First-principles data

According to HSE03, Y3In2GaN6 (space group P4mm, #99) has a calculated band gap of 1.07 eV.
According to DFT (PBEsol), MnTi2SnO6 (space group R3) (+2% biaxial strain in the (0001) plane) has a calculated band gap of 1.18 eV.
At the AM05 level, LaZrCoAu (space group Amm2, #38) shows a calculated band gap of 0.00 eV.
When CoFe (phase not stated) at ambient pressure is measured, the band gap is 0 eV (metallic, no gap). At the DFT (PBE) level, CoFe (space group Cmmm, #65) (at 4 GPa) shows a calculated band gap of 0.00 eV.
At the HSE06 hybrid DFT level, CsInCl4 (space group P42/nmc, #137) (at 8 GPa) shows a calculated band gap of 4.88 eV.
Experiment gives Ga1.5Al0.5O3 (alloy, monoclinic beta, C2/m) a band gap of 5.15 eV (film, XPS energy loss onset). At the DFT (PBE) level, ordered Ga1.5Al0.5O3 (space group R3, #146) shows a calculated band gap of 3.39 eV.
According to r2SCAN meta-GGA, Cs2SeBr6 (space group Fm-3m) (-2.4% uniaxial strain along [111]) has a calculated band gap of 1.99 eV.
At the r2SCAN meta-GGA level, YAlO3 (space group I4/mcm) shows a calculated band gap of 4.21 eV.
At the GW (G₀W₀@PBE) level, cubic perovskite calcium hafnate (space group Pm-3m, #221) shows a calculated band gap of 5.18 eV.
At the DFT (PBEsol) level, SnSi4C5 (space group Imm2) (+1% biaxial strain in the (001) plane) shows a calculated band gap of 0.91 eV.
According to r2SCAN meta-GGA, BaHfMoO6 (space group F-43m, #216) has a calculated band gap of 1.65 eV.
According to HSE06@PBE, Mg6SnZnSe8 (space group C2/m) (-3% biaxial strain in the (001) plane) has a calculated band gap of 0.71 eV.
At the DFT (PBE) level, SrLaInO4 (space group I4mm) shows a calculated band gap of 2.87 eV.
At the HSE06@PBE level, In6WO12 (space group R-3, #148) (ε_biax = +1.5% in the (0001) plane) shows a calculated band gap of 3.59 eV.
According to HSEsol, Be2Zn3S4Se (space group R3m, #160) has a calculated band gap of 3.19 eV.
According to DFT (PBEsol), Y2ScAlO6 (space group P-6m2, #187) (at 3 GPa) has a calculated band gap of 3.12 eV.